Computed values

CHGNet 0.3.0 (machine-learned potential) gives lithium uranate [I4/mmm] a mean atomic volume of 14 Å³ per atom. When Li2UO4 (Pnma) is measured, the volume is 11.73 Å³/atom (diffraction).

r2SCAN meta-GGA gives NiSi<sub>2</sub>P<sub>3</sub> [Cm] a mean atomic volume of 17 Å³ per atom.

DFT (PBEsol) predicts that Sr4PBiO [I4mm] (remark: doubtful) has a low-frequency dielectric constant of 29.

DFT (PBEsol) predicts that CoRh<sub>5</sub> [P2/m] (↑↑↓) has a mean nearest-neighbor separation of 2.609 angstrom.

DFT-LDA predicts that K<sub>2</sub>Ba<sub>2</sub>SbBi [P4mm] has an E<sub>form</sub> of -0.7 eV per atom.

DFT (PBEsol) predicts that SnInAu<sub>6</sub> [Cmmm] (remark: doubtful: two programs disagree under PBEsol) has an index of refraction n for 193 nm light of 1.097.

DFT-LDA gives ordered In<sub>0.5</sub>Ga<sub>0.5</sub>Sb [P4/mmm] a mean atomic volume of 25 Å³ per atom.

BEEF-vdW predicts that W2CrTe4Se2 [P3m1] (spins alternating (0001) planes) (remark: doubtful: it includes the strain energy of another functional's geometry) has an energy relative to the FM-initialized state of -0.57 meV per Cr atom.

r2SCAN meta-GGA gives ZnSn<sub>4</sub>Se<sub>2</sub>Te<sub>3</sub> [R3m] an E<sub>form</sub> of -0.3 eV per atom.

rev-vdW-DF2 predicts that Al<sub>8</sub>Pt<sub>4</sub>IrNi [P2/m] has an E<sub>form</sub> of -0.9 eV per atom.

vdW-DF-cx predicts that ordered HfSe<sub>1.8</sub>Te<sub>0.2</sub> [P3m1] has a calculated bandgap of 0.0 eV.

r2SCAN meta-GGA gives RhCs<sub>3</sub>F<sub>6</sub> [C2/m] ([010] axis strained uniaxially by +2%) a first-shell Rh bond distance (max.) of 1.995 angstrom and a mean transverse normal strain of -0.727 %.

r²SCAN+rVV10 gives Pd2Se3 [R-3m] (at 1 GPa) a ΔV/V<sub>0</sub> of -1.184 %.

MACE-MPA-0 (machine-learned potential) gives Zn<sub>2</sub>Pt<sub>2</sub>Sc [P4/mmm] a C44 of 40.55 GPa, a Hill-averaged Poisson ratio of 0.374, a polycrystalline P-wave velocity of 3.715 km s⁻¹, a polycrystalline shear wave velocity of 1.667 km s⁻¹ and a Debye temperature from elastic constants of 217.3 K.

DFT (PBEsol) gives AuInRb<sub>2</sub>H<sub>6</sub> [I4/mmm] a mean atomic volume of 14 Å³ per atom.

HSE06 hybrid DFT predicts that RuCrP [Pnma] has a calculated direct gap E<sub>g</sub>,dir of 0.491 eV and a largest on-site spin moment of 3.320 μB.

r2SCAN meta-GGA predicts that Pd<sub>9</sub>CoHf<sub>2</sub> [P4/mmm] has a magnetic moment per atom of 0.2 μ_B/atom.

PET-MAD-S 1.6 (machine-learned potential) predicts that Al<sub>5</sub>AgTi<sub>4</sub> [P4/mmm] ([001] axis strained uniaxially by +2.4%) has a mean atomic volume of 16 Å³ per atom.

r2SCAN meta-GGA predicts that Hg<sub>4</sub>GeSTe<sub>4</sub> [I4mm] (constrained to the Pb<sub>4</sub>GeSTe<sub>4</sub> lattice) has a calculated bandgap of 0.0 eV.

DFT (PBEsol) gives Mo<sub>4</sub>CrNb [Cmmm] a mean atomic volume of 15 Å³ per atom.

r2SCAN meta-GGA gives Ga<sub>2</sub>Al<sub>2</sub>N<sub>2</sub>PAs [Pm] a mean atomic volume of 16 Å³ per atom.

HSE06 hybrid DFT gives Cu<sub>9</sub>MnNb<sub>2</sub> [P4/mmm] (constrained to the Nb<sub>2</sub>MnPt<sub>9</sub> lattice) a magnetic moment per atom of 0.9 μ_B/atom.

r²SCAN+rVV10 gives Pt<sub>3</sub>NiO<sub>8</sub> [P-3m1] a lattice constant a of 6.095 angstrom, a c of 4.108 angstrom, a mass density of 9.698 g cm⁻³, a mean nearest-neighbor separation of 1.956 angstrom, a shortest center-to-vertex distance in the Ni coordination polyhedron of 1.912 angstrom and a first-shell Ni bond distance (max.) of 1.912 angstrom.

PET-OMat-S (machine-learned potential) predicts that HgSb<sub>2</sub>SeSCl<sub>2</sub> [Cm] (+2% biaxial strain parallel to (100)) (remark: doubtful: it relaxed to a cell whose proportions differ from the given one's by over 8%) has a strain-induced change in total energy of 1.904 meV atom⁻¹ and a mean biaxial stress (tension positive) of 0.466 GPa.